Crystal & Space group & System & Theory & Remark & Result & expt. \\
\hline
AlCl3 & C2/m & -2.25% biaxial strain in the (001) plane, other dimensions held & PBE+D3(BJ) & - & mean distance to the nearest neighbour 2.313 Å; shortest distance from Cl to its first shell of neighbours 2.313 Å; longest distance from Cl to its first shell of neighbours 2.315 Å & - \\
KMgVF$_{6}$ & Imma & - & r²SCAN & - & largest spin moment on one atom 1.860 μB & - \\
Sr2IrVO6 & I4/m & +2% biaxial strain in the (110) plane & r²SCAN & - & volume 12.1 Å³ per atom & - \\
Al$_{2}$PSb & P$\bar{4}$m2 & - & GGA-PBEsol & - & volume 24.4 Å³ per atom & - \\
tungsten trioxide & Cmcm & - & mBJ & - & theoretical band gap 2.23 eV & WO3 (P21/c): band gap 2.75 eV \\
HfZrO4 & P-4m2 & +1.5% biaxial strain in the (001) plane, other dimensions held & DFT-LDA & - & energy relative to the unstrained cell 9.084 meV/atom; mean in-plane stress, positive in tension 9.316 GPa & - \\
51R-SiC & R3m & - & PET-OMat-S (machine-learned potential) & - & energy of formation -0.26 eV per atom & SiC (phase not stated): formation enthalpy -65.3 kJ/mol (298 K, marked uncertain) \\
Sn3GeO8 & I-42m & - & GGA-PBE & - & energy of formation -1.50 eV per atom & - \\
In$_{2}$PAs & P3m1 & P3m1-type order, 33% pairs of dissimilar atoms & PET-MAD-S 1.6+D3(BJ) (machine-learned potential) & - & energy relative to the P3m1 order with 17% unlike pairs 0.064 meV/atom & - \\
In$_{4}$AsPN$_{2}$ & P$\bar{4}$2m & - & GGA-PBEsol & - & bulk modulus 87 GPa & - \\
InCrO$_{3}$ & R3c & ε$_{biax}$ = -2% in the (11$\bar{2}$0) plane & GGA-PBE & - & largest spin moment on one atom 2.693 μB; energy relative to the unstrained cell 8.122 meV/atom; mean in-plane stress, positive in tension -5.679 GPa & InCrO3 (Pnma): ordered moment 2.5 μB (for Cr, at 1.5 K, by neutron diffraction, on a polycrystal) \\
AgHgAsS$_{3}$ & Cc & +1% biaxial strain in (001), no Poisson relaxation & mBJ & - & hole mass (harmonic mean over directions) 1.414 m_e & - \\
tetragonal AgTiCo₆C₂ & P4/mmm, #123 & in the unit cell of MgTiCo₆C₂ & GGA-PBEsol & - & mean distance to the nearest neighbour 2.007 Å; mean distance from the Ag site to its 12 nearest neighbours 2.703 Å & - \\
HfTiZr$_{2}$O$_{8}$ & I$\bar{4}$2m & - & GW (G0W0 from PBE) & - & theoretical smallest direct gap 5.461 eV & - \\
3R-copper aluminum oxide & - & ε$_{biax}$ = -0.8% in the (0001) plane & GGA-PBEsol & - & static permittivity 9.5 & unstrained CuAlO2 (R-3m): static permittivity 5.5 (single crystal, along c, polarized infrared reflectance) \\
hafnium germanate & P$\bar{4}$m2 & - & LAK & doubtful: it includes the strain energy of another functional's geometry & energy of formation -2.65 eV per atom & - \\
PbSrTi2O6 & Fm-3m & +2% uniaxial strain along [001] & AM05 & - & theoretical band gap 1.81 eV & Pb0.5Sr0.5TiO3 (alloy): optical gap 3.55 eV (film) \\
Ga$_{2}$Al$_{2}$PAs$_{3}$ & P$\bar{4}$m2 & +1% biaxial strain in (001), no Poisson relaxation & optB88-vdW & - & mean electron mass 0.09 electron masses & - \\
Zr$_{2}$CN & P4/mmm & lattice fixed to that of Nb$_{2}$CN & GGA-PBEsol & doubtful & mean Fermi velocity 8.382 10⁵ m/s & - \\
Cr$_{3}$MnAs$_{4}$ & P2/m & - & MACE-MPA-0 (machine-learned potential) & - & lowest optical phonon at the zone centre (negative if imaginary) -73.07 cm⁻¹ & - \\
ordered HgS₀.₂₅Se₀.₂₅Te₀.₅ & Pmm2, orthorhombic & - & PET-OMat-S (machine-learned potential) & - & energy of formation 0.01 eV per atom & - \\
SnGe & R$\bar{3}$m & ε$_{biax}$ = +1.5% in the (0001) plane & DFT-LDA & - & energy relative to the unstrained cell 4.422 meV/atom; mean in-plane stress, positive in tension 1.656 GPa & - \\
rock-salt vanadium nitride & - & - & GGA-PBE & - & volume 8.7 Å³ per atom & volume 8.82 Å³/atom (293 K, diffraction) \\
indium monosulfide & Fm$\bar{3}$m & - & PET-MAD-S 1.6 (machine-learned potential) & - & energy of formation -0.58 eV per atom & InS (Pnnm): formation enthalpy -138.1 kJ/mol, or -0.7157 eV/atom (298.15 K) \\